crystal	space group	case	functional	remark	result	experimental value
Mo2S3Se	#164	+2% (0001) biaxial strain	PBE+D3(BJ)	-	strain normal to the (0001) plane -0.685 %	-
CsRb2NiF6	R-3	-	PBE+U	-	volume 20.3 Å³ per atom	-
Ni7Si4	#187	-	SCAN	doubtful: it includes the strain energy of another functional's geometry	formation energy -0.49 eV per atom	-
GaAl2PAs2	#156	-	PBE	-	formation energy -0.47 eV per atom	-
Cs2PbSnBr6	#225	uniaxial strain ε = +1.6% along [001]	PBEsol	-	calculated smallest direct gap 0.727 eV	-
WS2	-	2D slab, -1% in-plane biaxial strain	revPBE	-	calculated band gap 1.90 eV	-
B2NSb	#38	-	r2SCAN+D3(BJ)	-	density of states within about 0.4 eV of the Fermi level 0.339 states/eV per atom	-
Sr3GeS	#156	+1% (0001) biaxial strain	PBEsol	-	strain normal to the (0001) plane 0.011 %	-
B2 MgAu	Pm-3m	-	SevenNet-0 (machine-learned potential)	-	bulk modulus 82 GPa	-
Sr2HfZrO6	P4/mmm	-	PBEsol	doubtful	hole mass (harmonic mean over directions) 1.242 m_e	-
MnSiCO	#8	+1.5% (001) biaxial strain	PBE	-	net magnetic moment 0.00 μB per atom	-
RbLaHf2O6	P4/mmm	-	SevenNet-l3i5 (machine-learned potential)	-	volume 14.2 Å³ per atom	-
Hf3Nb3Al2C4	#164	uniaxial strain ε = +1.5% along [0001]	PBE	-	volume 14.6 Å³ per atom	-
Li2S	#225	under 4 GPa pressure	PBEsol	-	volume 13.9 Å³ per atom	Li2S (Fm-3m) at ambient pressure: volume = 15.62 Å³/atom (diffraction)
GeSi2N4	#11	+2% (001) biaxial strain	LDA	-	mean electron effective mass 0.47 electron masses	-
ZrN	P63/mmc	+0.75% uniaxial strain along [11-20]	LDA	-	density of states within about 0.2 eV of the Fermi level 0.255 states/eV per atom; energy relative to the unstrained cell 0.838 meV/atom; uniaxial stress, positive in tension 3.331 GPa	-